DFT results

With r2SCAN meta-GGA, we obtain for Sc8CP3Se3 [R-3m] an elastic shear modulus of 59.2 GPa, a modulus of elasticity of 144 GPa, a transverse contraction ratio of 0.21, a volumetric mass density of 3.88 g/cm^3, a bulk modulus of 83.9 GPa and an elastic anisotropy (universal index) of 0.28.

Calculations on ScZrCoSi2 (scandium zirconium cobalt silicide) [C2/m, monoclinic] with r2SCAN meta-GGA yield an elastic shear modulus of 97.8 GPa, a modulus of elasticity of 239 GPa, a transverse contraction ratio of 0.22, a volumetric mass density of 5.25 g/cm^3, a bulk modulus of 142 GPa and an elastic anisotropy (universal index) of 0.07.

Calculations on intermetallic Ce2Rh2Ga [C2/c, monoclinic] with r2SCAN meta-GGA yield an elastic shear modulus of 22.8 GPa, a modulus of elasticity of 62.8 GPa, a transverse contraction ratio of 0.38, a volumetric mass density of 8.83 g/cm^3, a bulk modulus of 85.7 GPa and an elastic anisotropy (universal index) of 1.2.

With r2SCAN+rVV10, we obtain for C7H7ClO4 [P-1] an elastic shear modulus of 6.7 GPa, a modulus of elasticity of 17.4 GPa, a transverse contraction ratio of 0.30, a volumetric mass density of 1.70 g/cm^3, a bulk modulus of 13.3 GPa and an elastic anisotropy (universal index) of 3.3.

Calculations on paramontroseite VO2 with r2SCAN+U yield an elastic shear modulus of 72.6 GPa, a modulus of elasticity of 187 GPa, a transverse contraction ratio of 0.29, a volumetric mass density of 4.27 g/cm^3, a bulk modulus of 122 GPa and an elastic anisotropy (universal index) of 1.8. As measured, VO2 (Pnma) has a density of 4 g/cm³ (paramontroseite, orthorhombic). As measured, VO2 (monoclinic M1, P21/c) has a bulk modulus of 194 GPa (single crystal, 300 K, single-crystal XRD equation of state).

With r2SCAN meta-GGA, we obtain for intermetallic Co8Pt [I4/mmm, tetragonal] an elastic shear modulus of 102 GPa, a modulus of elasticity of 262 GPa, a transverse contraction ratio of 0.28, a volumetric mass density of 10.7 g/cm^3, a bulk modulus of 201 GPa and an elastic anisotropy (universal index) of 1.1.

Calculations on CaPdSb (calcium palladium antimonide) [Pnma, orthorhombic] with r2SCAN meta-GGA yield an elastic shear modulus of 35.1 GPa, a modulus of elasticity of 91.5 GPa, a transverse contraction ratio of 0.30, a volumetric mass density of 6.56 g/cm^3, a bulk modulus of 75.1 GPa and an elastic anisotropy (universal index) of 0.22.

Calculations on intermetallic HfAgGa2 [P4/mmm, tetragonal] with r2SCAN meta-GGA yield an elastic shear modulus of 56.4 GPa, a modulus of elasticity of 146 GPa, a transverse contraction ratio of 0.29, a volumetric mass density of 10.3 g/cm^3, a bulk modulus of 119 GPa and an elastic anisotropy (universal index) of 0.25.

Calculations on Ce2Si7 (cerium silicide) [Cmmm, orthorhombic] with r2SCAN meta-GGA yield an elastic shear modulus of 63.9 GPa, a modulus of elasticity of 158 GPa, a transverse contraction ratio of 0.24, a volumetric mass density of 5.10 g/cm^3, a bulk modulus of 97.9 GPa and an elastic anisotropy (universal index) of 0.71.

Calculations on Bi4MnS7 (bismuth manganese sulfide) [C2/m, monoclinic] with r2SCAN meta-GGA yield an elastic shear modulus of 22.6 GPa, a modulus of elasticity of 56.5 GPa, a transverse contraction ratio of 0.25, a volumetric mass density of 6.21 g/cm^3, a bulk modulus of 36.5 GPa and an elastic anisotropy (universal index) of 1.2.

With r2SCAN meta-GGA, we obtain for V11W2 [R-3m] an elastic shear modulus of 67.3 GPa, a modulus of elasticity of 179 GPa, a transverse contraction ratio of 0.33, a volumetric mass density of 8.46 g/cm^3, a bulk modulus of 178 GPa and an elastic anisotropy (universal index) of 0.25.

With r2SCAN meta-GGA, we obtain for intermetallic Mg5NiPd4 [P4/mmm, tetragonal] an elastic shear modulus of 41.5 GPa, a modulus of elasticity of 110 GPa, a transverse contraction ratio of 0.32, a volumetric mass density of 6.58 g/cm^3, a bulk modulus of 104 GPa and an elastic anisotropy (universal index) of 2.1.

Calculations on CaLaCo4B4 (calcium lanthanum cobalt boride) [P4/mmm, tetragonal] with r2SCAN meta-GGA yield an elastic shear modulus of 86.3 GPa, a modulus of elasticity of 210 GPa, a transverse contraction ratio of 0.22, a volumetric mass density of 5.95 g/cm^3, a bulk modulus of 120 GPa and an elastic anisotropy (universal index) of 0.72.

Calculations on MnB2S4O16 [P21/c, monoclinic] with r2SCAN+U yield an elastic shear modulus of 20.3 GPa, a modulus of elasticity of 52.6 GPa, a transverse contraction ratio of 0.29, a volumetric mass density of 2.71 g/cm^3, a bulk modulus of 31.8 GPa and an elastic anisotropy (universal index) of 4.5.

With r2SCAN meta-GGA, we obtain for MoCoP (molybdenum cobalt phosphide) [P-62m, hexagonal] an elastic shear modulus of 141 GPa, a modulus of elasticity of 359 GPa, a transverse contraction ratio of 0.28, a volumetric mass density of 8.60 g/cm^3, a bulk modulus of 268 GPa and an elastic anisotropy (universal index) of 0.02.

With r2SCAN meta-GGA, we obtain for ScZr4Zn5 [P4/mmm] an elastic shear modulus of 48.2 GPa, a modulus of elasticity of 126 GPa, a transverse contraction ratio of 0.30, a volumetric mass density of 6.67 g/cm^3, a bulk modulus of 107 GPa and an elastic anisotropy (universal index) of 1.6.

With r2SCAN meta-GGA, we obtain for Li2CrO4 (lithium chromium oxide) [R-3, rhombohedral] an elastic shear modulus of 17.6 GPa, a modulus of elasticity of 47.2 GPa, a transverse contraction ratio of 0.34, a volumetric mass density of 2.47 g/cm^3, a bulk modulus of 50.0 GPa and an elastic anisotropy (universal index) of 0.45. When Li2CrO4 (R-3) is measured, the density is 2.426 g/cm³ (phenacite structure).

With r2SCAN meta-GGA, we obtain for La2ScIr4Ge3 (lanthanum scandium iridium germanide) [P-4m2, tetragonal] an elastic shear modulus of 52.6 GPa, a modulus of elasticity of 141 GPa, a transverse contraction ratio of 0.34, a volumetric mass density of 11.3 g/cm^3, a bulk modulus of 149 GPa and an elastic anisotropy (universal index) of 0.08.

Calculations on Am [P63/mmc, hexagonal] with r2SCAN meta-GGA yield an elastic shear modulus of 13.7 GPa, a modulus of elasticity of 34.2 GPa, a transverse contraction ratio of 0.25, a volumetric mass density of 12 g/cm^3, a bulk modulus of 22.7 GPa and an elastic anisotropy (universal index) of 0.32. Measurements on Am (P63/mmc) find a density of 13.67 g/cm³ (hc (double hexagonal close-packed)) and a bulk modulus of 30 GPa.

With r2SCAN meta-GGA, we obtain for intermetallic Nb7Pt [R-3m, rhombohedral] an elastic shear modulus of 69.7 GPa, a modulus of elasticity of 187 GPa, a transverse contraction ratio of 0.34, a volumetric mass density of 10 g/cm^3, a bulk modulus of 193 GPa and an elastic anisotropy (universal index) of 0.10.

With r2SCAN meta-GGA, we obtain for Nb6InSi (niobium indium silicide) [Pm-3, cubic] an elastic shear modulus of 57.8 GPa, a modulus of elasticity of 156 GPa, a transverse contraction ratio of 0.35, a volumetric mass density of 8.24 g/cm^3, a bulk modulus of 173 GPa and an elastic anisotropy (universal index) of 0.53.

Calculations on SrLa2InN [P4/mmm] with r2SCAN+rVV10 yield an elastic shear modulus of 41.6 GPa, a modulus of elasticity of 102 GPa, a transverse contraction ratio of 0.23, a volumetric mass density of 6.00 g/cm^3, a bulk modulus of 61.8 GPa and an elastic anisotropy (universal index) of 0.05.

Calculations on CaCuAl [Pnma] with r2SCAN meta-GGA yield an elastic shear modulus of 33.8 GPa, a modulus of elasticity of 85.7 GPa, a transverse contraction ratio of 0.27, a volumetric mass density of 3.67 g/cm^3, a bulk modulus of 61.3 GPa and an elastic anisotropy (universal index) of 0.80.

With r2SCAN meta-GGA, we obtain for Nb7P4 (niobium phosphide) [C2/m, monoclinic] an elastic shear modulus of 112 GPa, a modulus of elasticity of 285 GPa, a transverse contraction ratio of 0.27, a volumetric mass density of 7.41 g/cm^3, a bulk modulus of 211 GPa and an elastic anisotropy (universal index) of 0.10.

With r2SCAN+U+rVV10, we obtain for TiCl3 (titanium chloride) [C2/m, monoclinic] an elastic shear modulus of 9.8 GPa, a modulus of elasticity of 24.6 GPa, a transverse contraction ratio of 0.26, a volumetric mass density of 2.64 g/cm^3, a bulk modulus of 15.6 GPa and an elastic anisotropy (universal index) of 3.6. Measurements on TiCl3 (hexagonal) find a density of 2.64 g/cm³ (298 K).

With r2SCAN+rVV10, we obtain for AgCuInGaSe4 [I-4] an elastic shear modulus of 20.2 GPa, a modulus of elasticity of 54.7 GPa, a transverse contraction ratio of 0.36, a volumetric mass density of 5.73 g/cm^3, a bulk modulus of 63.1 GPa and an elastic anisotropy (universal index) of 0.94.

With r2SCAN meta-GGA, we obtain for La2ScZrP4 [P2/m] an elastic shear modulus of 60.2 GPa, a modulus of elasticity of 149 GPa, a transverse contraction ratio of 0.24, a volumetric mass density of 4.91 g/cm^3, a bulk modulus of 96.2 GPa and an elastic anisotropy (universal index) of 0.65.

With r2SCAN+rVV10, we obtain for La2ZnS4 (lanthanum zinc sulfide) [Pnma, orthorhombic] an elastic shear modulus of 18.9 GPa, a modulus of elasticity of 51.3 GPa, a transverse contraction ratio of 0.36, a volumetric mass density of 4.11 g/cm^3, a bulk modulus of 59.1 GPa and an elastic anisotropy (universal index) of 0.26.

With r2SCAN meta-GGA, we obtain for Li7Nb8O24 (lithium niobium oxide) [P1, triclinic] an elastic shear modulus of 64.8 GPa, a modulus of elasticity of 162 GPa, a transverse contraction ratio of 0.25, a volumetric mass density of 4.59 g/cm^3, a bulk modulus of 109 GPa and an elastic anisotropy (universal index) of 0.08.

With r2SCAN meta-GGA, we obtain for intermetallic Zr2V3Ir [R-3m, rhombohedral] an elastic shear modulus of 75.4 GPa, a modulus of elasticity of 199 GPa, a transverse contraction ratio of 0.32, a volumetric mass density of 8.84 g/cm^3, a bulk modulus of 187 GPa and an elastic anisotropy (universal index) of 0.16.

Calculations on Ca2MgNi3As4 [P-4m2] with r2SCAN meta-GGA yield an elastic shear modulus of 40.8 GPa, a modulus of elasticity of 107 GPa, a transverse contraction ratio of 0.31, a volumetric mass density of 5.54 g/cm^3, a bulk modulus of 91.0 GPa and an elastic anisotropy (universal index) of 0.16.

With r2SCAN meta-GGA, we obtain for NiPtGe (nickel platinum germanide) [P4/nmm, tetragonal] an elastic shear modulus of 44.4 GPa, a modulus of elasticity of 124 GPa, a transverse contraction ratio of 0.40, a volumetric mass density of 13.3 g/cm^3, a bulk modulus of 202 GPa and an elastic anisotropy (universal index) of 1.1.